Task: estimate the r2SCAN meta-GGA result for CsScTe2 [R-3m].
Answer: cell volume per atom 36.4 Å³/atom

Task: estimate the HSE06 hybrid DFT result for MgB [No. 166].
Answer: cell volume per atom 12.6 Å³/atom

Q: What does WC give for MgZr3As [No. 221]?
A: The cell volume per atom is 25.1 Å³/atom.

Q: What does PET-MAD-S 1.6 (machine-learned potential) give for LiScAuTl [No. 216]?
A: The cell volume per atom is 18.7 Å³/atom.

Q: What does r²SCAN+D3(BJ)-ATM give for Rb4I3BrF4 [Amm2] (+1.5% uniaxial strain along [001])?
A: The cell volume per atom is 29.2 Å³/atom.

Task: estimate the AM05 result for WPd2 [No. 71] (biaxially strained by +3% in the (001) plane).
Answer: cell volume per atom 15.0 Å³/atom

Task: estimate the HSE06 hybrid DFT result for MgP4 [No. 14].
Answer: cell volume per atom 19.6 Å³/atom
Experiment gives MgP4 (P21/c) a volume of 19.46 Å³/atom (diffraction).

Task: estimate the rVV10 result for Cu2BrI [P42cm].
Answer: cell volume per atom 27.5 Å³/atom

Task: estimate the LAK result for MnCo3 [Pm-3m].
Answer: cell volume per atom 12.7 Å³/atom

Task: estimate the GFN1-xTB (tight binding) result for Zr3S2Se4 [P-3m1] (remark: doubtful: it relaxed to a cell whose proportions differ from the given one's by over 8%).
Answer: cell volume per atom 23.5 Å³/atom

Task: estimate the r²SCAN+D3(BJ) result for beta-V2O5 (biaxially strained by +2.4% in the (001) plane).
Answer: cell volume per atom 11.5 Å³/atom
In experiments on unstrained V2O5 (Pmmn), the volume is 12.91 Å³/atom (diffraction).

Q: What does GGA-PBEsol give for α-quartz SiO2 [P3221] (at 3 GPa)?
A: The cell volume per atom is 11.9 Å³/atom.
In the lab, SiO2 (P3221) at ambient pressure shows a volume of 12.56 Å³/atom (298 K, diffraction).